First-principles data

formula, space group, case, method, remark, result, experiment
copper(II) aluminate, "P4̄2m, tetragonal", -, MACE-MPA-0 (machine-learned potential), -, lowest optical phonon frequency at Γ (imaginary shown as negative) 117.9 cm-1, -
C₇H₁₆F₃NO₃S, "P1̄, triclinic", at 1 GPa, DD-RSH-CAM, -, computed electronic band gap 11.46 eV, -
Ca2Pt6Si, C2/m, -, PET-OMat-S (machine-learned potential), -, formation energy -0.83 eV per atom, -
Sc₃CoGa, "P6₃/mmc, hexagonal", -, MACE-MPA-0 (machine-learned potential), -, average volume per atom 19.5 A^3/atom, -
Ti₂TaCu₆, "P6/mmm, hexagonal", at 4.5 GPa, PBEsol, -, average volume per atom 12.7 A^3/atom, -
MgGe6, Cmcm, -, PET-OMat-S (machine-learned potential), -, GH 17.98 GPa; aggregate Young's modulus Y (VRH) 47.85 GPa; Hill-averaged Poisson ratio 0.331; longitudinal acoustic velocity (polycrystalline average) 3.874 km/s; transverse sound velocity vt of the polycrystalline aggregate 1.946 km/s; Debye temperature (elastic) 228.5 K, -
Pb3SnS4, P4/mmm, Pm-3m order, WC, doubtful: it includes the strain energy of another functional's geometry, ΔE vs. Pmn21 order -9.098 meV/atom, -
K3AlF6, R-3, -, PET-MAD-S 1.6+D3(BJ) (machine-learned potential), -, energy relative to the Fm3̄m phase -13.37 meV/atom, -
Cu₅Ni₄, "I4/mmm, tetragonal", -, PBEsol, -, density of states within about 0.2 eV of the Fermi energy 1.107 states/eV per atom; spin polarization P close to the Fermi level -26.24 %; maximum spin magnetic moment on a single atom 0.129 μB, -
Ti4SnS10, C2/m, -, PET-OMAD-S+D3(BJ) (machine-learned potential), -, bulk modulus B0 54 GPa, -
MgGeO3, P21/m, -, HSE06+D3, -, computed minimum vertical band gap 5.400 eV; reciprocal of the direction-averaged inverse hole effective mass 2.828 m₀, "MgGeO3 (Pbca): optical gap 5.68 eV (polycrystal, 295 K, diffuse reflectance)"
Ta₃Pt, "Cmmm, orthorhombic", at 8 GPa, optB88-vdW, -, density of states within about 0.2 eV of the Fermi energy 0.931 states/eV per atom; average Fermi velocity 4.085 10⁵ m/s, -
Mn3Pt4Ni, Cmmm, "+3.6% uniaxial strain along [100], other dimensions held", MACE-MPA-0 (machine-learned potential), -, E_strained − E_unstrained 12.12 meV/atom; σ_uniaxial (tensile > 0) 6.942 GPa, -
Mg₄Sn₃, "Immm, orthorhombic", -, PBEsol, -, Debye temperature (elastic) 174.0 K, -
ordered Mg₀.₅Zn₀.₅ZrPt₂, "R3m, rhombohedral", "R3m ordering, 50% unlike pairs", HSE06, -, density of states within about 0.4 eV of the Fermi energy 0.425 states/eV per atom, -
RbNa₂Tl₃I₆, "C2/m, monoclinic", -, PET-OMAD-S (machine-learned potential), without LO-TO splitting, top zone-centre optical mode 114 cm-1, -